Within GGA-PBE, Nb₂Se₆Zn (No. 136) (at a pressure of 2 GPa) is found to have a cell volume per atom of 23.2 Å^3/atom.
Within GGA-PBE, AlC₃Ta₄ (No. 194) is found to have a cell volume per atom of 12.9 Å^3/atom. In the lab, it shows a volume of 12.64 Å³/atom (293 K, diffraction).